Compound & Space group & Functional & Bulk modulus [GPa] & measured \\
\hline
Y3PS2 & P-3m1 & GGA-PBEsol & 98 & - \\
cubic PdCuIn$_2$ intermetallic & Fm$\bar{3}$m & HSE & 105 & - \\
hexagonal MoPtCu intermetallic & P$\bar{6}$m2 & GGA-PBEsol & 263 & - \\
rhombohedral rubidium rhodium oxide (RbRhO$_2$) & R$\bar{3}$m & PET-MAD-S 1.6+D3(BJ) (machine-learned potential) & 133 & - \\
tetragonal NbW$_2$Pt$_3$ intermetallic & P4/mmm & PET-OMat-S (machine-learned potential) & 254 & - \\
monoclinic Ca$_2$Sr$_2$SiGeO$_8$ & C2 & MACE-MPA-0 (machine-learned potential) & 85 & - \\
PbSn2ZnTe4 & C2/m & PET-MAD-S 1.6 (machine-learned potential) & 40 & - \\
MgZn5Se6 & P3m1 & GGA-PBEsol & 61 & - \\
ScInY2N4 & C2/m & HISS & 196 & - \\
Zn3SeTe2 & Imm2 & GGA-PBEsol & 54 & - \\
tetragonal titanium tantalum antimonide (Ti$_2$TaSb) & P4/mmm & r²SCAN & 146 & - \\
monoclinic scandium indium nitride (Sc$_2$InN$_3$) & P2$_1$/m & r²SCAN & 203 & - \\
orthorhombic strontium cadmium silicide (Sr$_2$CdSi) & Amm2 & GGA-PBEsol & 34 & - \\
monoclinic Cd$_2$SrRbKS$_4$ & Cm & GGA-PBEsol & 26 & - \\
monoclinic silver platinum silicide (AgPt$_2$Si) & C2/m & MACE-MPA-0 (machine-learned potential) & 108 & - \\
Ag5In & C2/m & PET-OMat-S (machine-learned potential) & 81 & - \\
tetragonal Zr$_4$TiIn intermetallic & P4/mmm & MACE-MPA-0 (machine-learned potential) & 100 & - \\
BaAgSn & P63/mmc & MACE-MPA-0 (machine-learned potential) & 24 & - \\
orthorhombic Hg$_2$Zn$_2$SeTe$_3$ & Pmm2 & GGA-PBEsol & 48 & - \\
Ba2Sr2CaO5 & Cm & rigid-ion Morse (force field) & 71 & - \\
tetragonal PtRb$_2$F$_4$Cl$_2$ & I4/mmm & PET-MAD-S 1.6 (machine-learned potential) & 19 & - \\
orthorhombic ordered Cs$_{0.2}$Rb$_{0.8}$I & Immm & PET-OMAD-S (machine-learned potential) & 10 & - \\
monoclinic PbSn$_3$Ge$_2$Si$_2$ & C2 & PET-OMAD-S (machine-learned potential) & 51 & - \\
tetragonal In$_3$LiAs$_2$Te$_2$ & P$\bar{4}$m2 & GGA-PBEsol & 37 & - \\
orthorhombic NiPtGeSi & Pmm2 & SevenNet-0 (machine-learned potential) & 194 & - \\
monoclinic calcium tin iodide (CaSnI$_4$) & C2/m & LDA & 17 & - \\
rhombohedral BiSrCdAsO$_6$ & R3 & PET-MAD-S 1.6 (machine-learned potential) & 141 & - \\
wurtzite GaP & P6$_3$mc & r²SCAN & 88 & GaP (F-43m): bulk modulus 88.7 GPa \\
LaPt2Al2 & I4/mmm & MACE-MPA-0 (machine-learned potential) & 102 & - \\
trigonal HgGeS & P3m1 & rVV10 & 24 & - \\
BaSb2B2O7 & R32 & GGA-PBEsol & 82 & - \\
RbK3Po2 & P-4m2 & GGA-PBEsol & 12 & - \\